When MgAl$_{2}$S$_{4}$ in Pc, no. 7 is calculated with G0W0 with the Bethe-Salpeter equation (from r²SCAN), the computed optical bandgap at the G0W0/BSE level is 5.37 eV, the G0W0-BSE energy of the first direct exciton is 5.37 eV and the computed binding energy of the exciton associated with the optical gap is 0.43 eV. Experimentally, MgAl2S4 (Pnma) has a band gap of 4.33 eV (single crystal, 13 K, optical absorption).

We ran G0W0 with the Wannier-Mott model (from r²SCAN) on half-Heusler LiZnN (remark: with the binding by the Wannier-Mott model) and found that its computed optical bandgap at the G0W0/BSE level is 1.97 eV. In the lab, LiZnN (F-43m) shows a band gap of 1.91 eV (at an unstated temperature).